Simulation summary

L12 Pd3Fe (Pm-3m), at 5 GPa
functional: HSEsol
calculated band gap: 0.0 eV
observed: Pd3Fe (Pm-3m) at ambient pressure: band gap = 0 eV (a metal, no gap)

WBi2O6 (C2/m)
functional: DFT (PBEsol)
volume: 14 Å³/atom
observed: volume = 14.40 Å³/atom (diffraction)